First-principles data

1. antiperovskite SnBa3O (Pm-3m): LDA ΔHf -1.58 eV/atom
2. PtTa (Pmma): HSE06 ΔHf -0.74 eV/atom
3. In4AuPd2 (C2/m): vdW-DF3-opt1 ΔHf -0.35 eV/atom
4. Cu5Pt7 (P3m1): PBEsol ΔHf -0.04 eV/atom
5. strontium orthoplumbate (I4/mmm): RPA@r2SCAN ΔHf -2.20 eV/atom [measured: Sr2PbO4 (Pbam): formation enthalpy = -1565 kJ/mol, or -2.317 eV/atom (powder, 298.15 K, isoperibol solution calorimetry in 6M HCl)]
6. Ba2MoWO8 (I-4): HSE06 ΔHf -2.66 eV/atom
7. GaSc3 (P6_3/mmc): SevenNet-0 (machine-learned potential) ΔHf -0.36 eV/atom
8. Sn2Ag2Sr (P4/nmm): PET-MAD-S 1.6 (machine-learned potential) ΔHf -0.36 eV/atom
9. Zn2UGe2 (I4/mmm): r²SCAN ΔHf -0.22 eV/atom
10. Al3CoPt2Hf3 (P-62m): optB88-vdW ΔHf -0.91 eV/atom
11. potassium monoxide (R-3m): SCAN (remark: doubtful: it includes the strain energy of another functional's geometry) ΔHf -1.15 eV/atom [measured: K2O (Fm-3m): formation enthalpy = -361.5 kJ/mol (298 K)]
12. Y2BaSe3 (P-3m1), P-3m1 ordering: PBEsol ΔHf -1.90 eV/atom